Simulation summary

Q: What does DFT-r2SCAN give for Pb₅Se₂Te₃ (C2/m, #12) ((001) biaxial strain, ε = +1%)?
A: The effective mass of electrons is 0.16 m_e.

Q: What does BLYP give for WSnO₅ (Pmn2₁, #31)?
A: The calculated bandgap energy is 1.0 eV.

Task: estimate the DFT-PBE result for Sn₂Ge₂SeTe₃ (Cm, #8).
Answer: a-axis length 7.718 Å, lattice parameter b 4.309 Å, unit-cell edge length c 14.51 Å, crystal density 5.938 g/cm3, average nearest-neighbor distance 2.852 Å and conventional unit cell angle β 101.9 deg

Q: What does PW91 give for Zr₂SrBaO₆ (Amm2, #38)?
A: The effective mass of electrons is 0.58 m_e.

Task: estimate the rVV10 result for Sn₃ZnO₄ (P4mm, #99) (remark: doubtful: the cell is unstable against strain in DFT).
Answer: elastic stiffness coefficient c11 91.66 GPa, elastic stiffness coefficient c12 82.31 GPa, elastic stiffness coefficient c13 14.64 GPa, elastic stiffness coefficient c33 25.02 GPa and elastic stiffness coefficient c44 -5.02 GPa

Q: What does r²SCAN+D3(BJ) give for Sn2S3Se (Cm) (at 1.5 GPa)?
A: The calculated bandgap energy is 1.0 eV.

Task: estimate the DFT-r2SCAN result for W2GeSi3 (Pm) (+1.5% uniaxial strain along [001]).
Answer: electronic DOS in a window of about ±0.4 eV centered on the Fermi energy 0.123 states/eV per atom, strain energy 4.220 meV per atom and σ_uniaxial (tensile > 0) 6.499 GPa

Task: estimate the DFT (LDA) result for Zn₃Cd₂MgO₆ (P3m1, #156) ((0001) biaxial strain, ε = +1%) (remark: doubtful).
Answer: shortest O nearest-neighbour distance 1.913 Å

Q: What does PBE+D3(BJ) give for TiS₂ (P3̄m1, #164) (+1.5% (0001) biaxial strain, out-of-plane dimension fixed)?
A: The calculated bandgap energy is 0.0 eV.
In experiments on TiS2 (P-3m1), the band gap is 0.3 eV (give or take 0.1, an indirect gap, at an unstated temperature, by angle-resolved photoemission, on a nearly stoichiometric sample).

Task: estimate the HSE06@PBE result for Sn₂OF₂ (C2/m, #12) (+1% (001) biaxial strain, out-of-plane dimension fixed) (remark: doubtful: the k-points may have missed a band edge, or a crossing of bands).
Answer: calculated bandgap energy 3.3 eV

Task: estimate the PBE+U result for V₃Rb₂CsO₆ (P1, #1).
Answer: largest atomic spin magnetic moment 1.840 μB

Task: estimate the DFT-PBEsol result for GaInPAs (Pm, #6) ((100) biaxial strain, ε = -3%).
Answer: distance from indium to the furthest atom in its first coordination sphere 2.568 Å and (100) out-of-plane strain 1.754 %

Task: estimate the PET-MAD-S 1.6+D3(BJ) (machine-learned potential) result for MoWS₃Se (P3m1, #156) ((0001) biaxial strain, ε = +2%).
Answer: strain energy 12.80 meV per atom and ⟨σ∥⟩ (tension positive) 5.355 GPa

Task: estimate the DFT-PBEsol result for benitoite (TiBaSi₃O₉) ((101̄0) biaxial strain, ε = +0.5%).
Answer: mean atomic volume 14 Å^3/atom
When unstrained TiBaSi3O9 (P-6c2) is measured, the volume is 13.31 Å³/atom (diffraction).

Q: What does HSE06@PBE give for Sn₂BiKO₆ (P4/mmm, #123)?
A: The calculated lowest direct bandgap is 4.330 eV.

Task: estimate the DFT (LDA) result for RuAl (R-3m).
Answer: mean atomic volume 13 Å^3/atom
As measured, RuAl (Pm-3m) has a volume of 13.39 Å³/atom (diffraction).

Task: estimate the DFT-PBEsol result for CdMgSSe (P3m1).
Answer: elastic stiffness coefficient c13 38.75 GPa, elastic stiffness coefficient c33 81.49 GPa, elastic stiffness coefficient c44 13.79 GPa, Poisson's ratio (Voigt–Reuss–Hill average) 0.366, polycrystalline longitudinal sound velocity 4.294 km/s and S-wave velocity of the polycrystalline material 1.976 km/s

Task: estimate the DFT-r2SCAN result for Nb2VN3 (P-3m1) (at 6 GPa).
Answer: electronic DOS in a window of about ±0.2 eV centered on the Fermi energy 0.568 states/eV per atom

Q: What does MACE-MPA-0+D3(BJ) (machine-learned potential) give for Sc₂YN₃ (P3̄m1, #164) ((0001) biaxial strain, ε = -1.6%)?
A: The mean atomic volume is 12 Å^3/atom.

Q: What does rSCAN give for WVZr (Imma, #74) ((010) biaxial strain, ε = +2.4%)?
A: The calculated bandgap energy is 0.0 eV.

Q: What does DFT-PBE give for NbTaN₂ (P4/mmm, #123)?
A: The a-axis length is 3.128 Å, the unit-cell edge length c is 4.412 Å, the crystal density is 11.61 g/cm3 and the average nearest-neighbor distance is 2.206 Å.

Q: What does LAK give for Co₅PtFeMn (Pmmm, #47)?
A: The electronic DOS in a window of about ±0.2 eV centered on the Fermi energy is 0.516 states/eV per atom, the spin polarisation of the electronic states near the Fermi level is -46.24 % and the largest atomic spin magnetic moment is 3.639 μB.

Q: What does DFT-PBE give for NiAgIr2 (P4mm)?
A: The formation energy from the elements is 0.2 eV atom⁻¹.

Task: estimate the DFT-PBE result for hexagonal WC (P-6m2) (at 8 GPa).
Answer: volume change -1.969 %

Task: estimate the DFT-PBE result for NbZrSr₂O₆ (P4/mmm, #123).
Answer: a-axis length 4.117 Å, unit-cell edge length c 8.249 Å, crystal density 5.409 g/cm3 and average nearest-neighbor distance 2.215 Å

Q: What does rigid-ion Morse (force field) give for tetragonal TiBaO₃ (ε_[001] = +0.5%, uniaxial) (remark: doubtful; without LO-TO splitting)?
A: The highest phonon wavenumber at q = 0 (without LO–TO splitting) is 644 1/cm.
As measured, unstrained TiBaO3 (tetragonal perovskite, P4mm) has a highest zone-centre phonon of 520 cm⁻¹ (powder, 300 K, Raman spectroscopy).

Q: What does DFT-PBEsol give for ZrSiC₂ (P6₃mc, #186)?
A: The effective mass of electrons is 0.21 m_e.

Task: estimate the DFT-PBEsol result for GaIn₃P₄ (R3m, #160) (ε_[0001] = +1.5%, uniaxial).
Answer: mh* (harmonic average over directions) 0.121 m_e, strain energy 1.940 meV per atom and σ_uniaxial (tensile > 0) 1.773 GPa

Q: What does DFT-PBE give for Ni₂Rb₃KO₄ (Amm2, #38) ((001) biaxial strain, ε = +2.4%)?
A: The largest atomic spin magnetic moment is 1.181 μB, the strain energy is 3.142 meV per atom and the ⟨σ∥⟩ (tension positive) is 0.880 GPa.

Q: What does DFT (LDA) give for CdCoSb₂S₂ (Pm, #6) ((001) biaxial strain, ε = -1%)?
A: The a-axis length is 5.110 Å, the lattice parameter b is 3.682 Å, the unit-cell edge length c is 6.256 Å, the crystal density is 6.759 g/cm3, the average nearest-neighbor distance is 2.387 Å and the shortest Cd nearest-neighbour distance is 2.556 Å.

Q: What does DFT-PBE give for AlSc₇N₈ (C2/m, #12)?
A: The mean atomic volume is 11 Å^3/atom.

Q: What does DFT-PBE give for Pt₄ZrBa (F4̄3m, #216) (remark: doubtful)?
A: The electronic DOS in a window of about ±0.2 eV centered on the Fermi energy is 0.421 states/eV per atom.